Calculated properties

DFT (r2SCAN) run on strontianite (SrCO3) [Pnma], at 600 K finished: cutoff frequency for 90% of the phonon heat transport = 273 cm-1
r2SCAN with HSE06 band edges run on BaTi₂O₅ [Pnma], promethium-on-barium substitution (Pm_Ba), in the growth that favours it most (remark: further charges may be stable) finished: energy of defect formation with the Fermi level at the gap centre = -0.91 eV
r2SCAN+rVV10 shifted to the HSE06 gap run on Al₂Te₅ [I4/m] finished: optical absorption coefficient for vertical transitions at a wavelength of 589 nm = 6.1 per μm
GW (G₀W₀@HSE06) run on kesterite AgCuZnSnSe₄ finished: calculated band-gap energy = 1.10 eV; vs expt.: AgCuZnSnSe4 (alloy, I-4): band gap 1.12 eV (film)